DFT results

TaAu5 [P4/mmm, tetragonal] (-0.75% uniaxial strain along [100]) was studied in DFT-r2SCAN, where its unit-cell parameter c equals 12.16 Å, its density ρ equals 18.45 g/cm^3, its mean distance to the closest neighbouring atom equals 2.881 Å, its minimum distance from Au to its nearest neighbors equals 2.854 Å, its largest Au–ligand distance in the first coordination shell equals 2.949 Å and its mean ε_trans equals 0.297 %. Ba2PrRuO6 [P4/mmm, tetragonal] (+4.5% uniaxial strain along [100]) was studied in DFT-PBEsol (remark: doubtful: the run may have ended in a false, metastable or unconverged electronic or spin state), where its unit-cell parameter c equals 4.146 Å, its density ρ equals 6.913 g/cm^3, its mean distance to the closest neighbouring atom equals 2.201 Å, its minimum distance from Ru to its nearest neighbors equals 2.007 Å, its largest Ru–ligand distance in the first coordination shell equals 2.073 Å and its mean ε_trans equals -1.542 %. Ti4Mo [I4/m] (+1% uniaxial strain along [100]) was studied in DFT-r2SCAN, where its unit-cell parameter c equals 3.205 Å, its density ρ equals 5.663 g/cm^3, its mean distance to the closest neighbouring atom equals 2.660 Å, its minimum distance from Mo to its nearest neighbors equals 2.637 Å, its largest Mo–ligand distance in the first coordination shell equals 2.694 Å and its mean ε_trans equals -0.430 %. BaPbSn2O6 [Amm2, orthorhombic] was studied in DFT-r2SCAN (remark: doubtful), where its unit-cell parameter c equals 8.208 Å. Within DFT-r2SCAN, Zn7Cu [Fmmm, orthorhombic] (remark: doubtful: two programs disagree under PBEsol) is found to have a unit-cell parameter c of 11.32 Å. Y6NiGe2 [P-62m, hexagonal] (-2% biaxial strain in the (10-10) plane) was studied in DFT-r2SCAN, where its unit-cell parameter c equals 4.145 Å, its density ρ equals 5.513 g/cm^3, its mean distance to the closest neighbouring atom equals 2.968 Å, its minimum distance from Y to its nearest neighbors equals 2.854 Å, its largest Y–ligand distance in the first coordination shell equals 3.548 Å and its relative change in the (10-10) interplanar spacing equals 2.307 %. Within DFT-r2SCAN, CuSiP2 [I-42d, tetragonal] (-3.6% uniaxial strain along [100]) is found to have a unit-cell parameter c of 10.28 Å, a density ρ of 3.622 g/cm^3, a mean distance to the closest neighbouring atom of 2.253 Å, a minimum distance from Si to its nearest neighbors of 2.252 Å, a largest Si–ligand distance in the first coordination shell of 2.262 Å and a mean ε_trans of 1.605 %. Within DFT-HSE06, Rb2TeO2F4 [I4/m] (-0.75% uniaxial strain along [100]) is found to have a unit-cell parameter c of 10.02 Å, a density ρ of 3.754 g/cm^3, a mean distance to the closest neighbouring atom of 2.124 Å, a minimum distance from Te to its nearest neighbors of 1.801 Å, a largest Te–ligand distance in the first coordination shell of 1.935 Å and a mean ε_trans of 0.225 %. Measurements on C24H20O4 (P21/c) find a = 9.172, b = 6.048, c = 9.545 Å (290 K, synchrotron powder XRD, on the paper's own axes). Within r²SCAN+D3(BJ), C24H20O4 [P2_1/c, monoclinic] is found to have a unit-cell parameter c of 18.20 Å, a density ρ of 1.425 g/cm^3, a mean distance to the closest neighbouring atom of 1.159 Å, an angle between the a and c axes of the conventional cell of 126.1 degrees, a minimum distance from O to its nearest neighbors of 1.234 Å and a largest O–ligand distance in the first coordination shell of 1.438 Å. Within DFT-HSE06, KNiO6I [P312, trigonal] is found to have a unit-cell parameter c of 6.118 Å, a density ρ of 4.129 g/cm^3, a mean distance to the closest neighbouring atom of 1.962 Å and a minimum distance from O to its nearest neighbors of 1.863 Å. Within r²SCAN+D3(BJ), ordered TaW0.5Mo0.5Se4 [P-6m2, hexagonal] (-0.8% uniaxial strain along [11-20]) is found to have a unit-cell parameter c of 25.94 Å, a density ρ of 8.302 g/cm^3, a mean distance to the closest neighbouring atom of 2.556 Å, a minimum distance from Ta to its nearest neighbors of 2.572 Å, a largest Ta–ligand distance in the first coordination shell of 2.579 Å and a mean ε_trans of 0.153 %. Within r²SCAN+D3(BJ), AuO2F [C2221] is found to have a unit-cell parameter c of 4.228 Å, a density ρ of 7.546 g/cm^3 and a mean distance to the closest neighbouring atom of 1.686 Å. Measurements on unstrained BaPd2Sb2 (ThCr2Si2 type, I4/mmm) find a = 4.725, c = 10.772 Å. BaPd2Sb2 [I4/mmm, tetragonal] (+1.2% uniaxial strain along [100]) was studied in DFT-r2SCAN, where its unit-cell parameter c equals 11.07 Å, its density ρ equals 7.851 g/cm^3, its mean distance to the closest neighbouring atom equals 2.877 Å, its minimum distance from Pd to its nearest neighbors equals 2.688 Å, its largest Pd–ligand distance in the first coordination shell equals 2.703 Å and its mean ε_trans equals -0.345 %. H4GeNI3 [R3, rhombohedral] was studied in HSE06+D3 (remark: doubtful: two programs disagree under rev-vdW-DF2), where its unit-cell parameter c equals 11.97 Å and its average distance from the I site to its 2 nearest neighbors equals 2.710 Å. TaPd [P4/nmm, tetragonal] (+2% uniaxial strain along [100]) was studied in DFT-r2SCAN, where its unit-cell parameter c equals 6.047 Å, its density ρ equals 14.46 g/cm^3, its mean distance to the closest neighbouring atom equals 2.703 Å, its minimum distance from Ta to its nearest neighbors equals 2.703 Å, its largest Ta–ligand distance in the first coordination shell equals 3.357 Å and its mean ε_trans equals -0.828 %. As measured, unstrained Bi2O2Te (tetragonal layered, I4/mmm) has a = 3.98, c = 12.7 Å. Bi2O2Te [I4/mmm, tetragonal] (+1.6% biaxial strain in the (100) plane) was studied in DFT-r2SCAN, where its unit-cell parameter c equals 12.99 Å, its density ρ equals 9.223 g/cm^3, its mean distance to the closest neighbouring atom equals 2.565 Å, its minimum distance from O to its nearest neighbors equals 2.338 Å, its largest O–ligand distance in the first coordination shell equals 2.366 Å and its relative change in the (100) interplanar spacing equals -1.184 %.